Simulation summary

Compound & Symmetry & Case & Theory & Remark & Volume [Å³ per atom] & observed \\
\hline
indium silicide InSi$_2$ & R-3m & - & DFT (LDA) & - & 20 & - \\
cesium scandium cadmium fluoride CsScCdF$_6$ & P312 & - & PET-MAD-S 1.6 (machine-learned potential) & - & 20 & - \\
V-Sn compound V$_2$Sn & I4/mmm & - & DFT-PBEsol & - & 15 & - \\
V-Re compound VRe$_2$ & I4/mmm & - & optB88-vdW & - & 14 & - \\
MgZn2S3 & R3m & - & DFT-PBEsol & - & 20 & - \\
Sr2MgAu & R3m & - & DFT-HSE06 & - & 38 & - \\
Rh-Ir-Al compound RhIr$_2$Al$_3$ & P4/mmm & - & r2SCAN-L & - & 13 & - \\
Al6P5As & P-4m2 & - & GFN1-xTB (tight binding) & - & 21 & - \\
Ba$_2$MgS$_2$BrCl & I4mm & - & r2SCAN0 & - & 28 & - \\
gold gallium aluminum oxide Au$_2$GaAlO$_4$ & P-6m2 & - & r2SCAN+D4 & - & 11 & - \\
NbWRu6Si4 & I4/mmm & - & HISS & - & 13 & - \\
MnInCu2Se4 & I-42m & - & PET-OMat-S (machine-learned potential) & - & 24 & - \\
Si$_3$P$_4$ & P31c & - & DFT-r2SCAN & - & 20 & - \\
Mg-Co-Ga compound MgCoGa & I4mm & - & DFT-PBEsol & - & 14 & - \\
barium strontium gold arsenide BaSrAuAs & F-43m & - & DFT-PBEsol & - & 28 & - \\
LaFe2Si2 & I4/mmm & - & HISS & - & 16 & - \\
Ga$_2$GeTe & I-42d & +3% biaxial strain in the (001) plane & DFT-r2SCAN & - & 27 & - \\
monoclinic indium tantalate & - & - & DFT-r2SCAN & - & 12 & volume 11.98 Å³/atom (diffraction) \\
ZnC$_4$H$_4$S$_4$ & C2 & - & DFT-PBEsol & - & 16 & - \\
SrGaB$_2$O$_6$ & R-3 & -0.5% biaxial strain in the (0001) plane & DFT-HSE06 & - & 11 & - \\
magnesium tungsten oxide & Cmcm & - & SCAN & - & 13 & MgWO4 (P2/c): volume 10.98 Å³/atom (diffraction) \\
N$_2$S$_3$O & Cc & - & r2SCAN+D3(BJ) & - & 18 & - \\
lithium indium sulfide & I4/mcm & - & optB88-vdW & - & 21 & LiInS2 (Pna21): volume 22.43 Å³/atom (diffraction) \\
Zn$_2$Sn$_2$As$_3$Sb & C2 & - & DFT-r2SCAN & - & 27 & - \\
CuAg$_2$C$_3$N$_3$S$_3$ & Cm & +1.2% biaxial strain in the (001) plane & DFT-PBEsol & - & 20 & - \\
tin nitride SnN & P-62m & - & r2SCAN-L & - & 15 & - \\
Al$_3$AsSb$_2$ & I-4m2 & +1.5% uniaxial strain along [001] & DFT-r2SCAN & - & 27 & - \\
CsNa2RhCl6 & R-3 & at 6 GPa & SevenNet-0 (machine-learned potential) & - & 23 & - \\
B$_5$N$_2$P$_2$As & I-4m2 & -3% uniaxial strain along [001] & GFN1-xTB (tight binding) & - & 10 & - \\
SnCd$_4$Se$_4$Te & R3m & - & r2SCAN+rVV10 & doubtful: two programs disagree under rVV10 & 24 & - \\
LaLu2Zn & P4mm & - & N12 & - & 27 & - \\
SnSi$_3$S$_8$ & P-4 & - & DFT-r2SCAN & - & 24 & - \\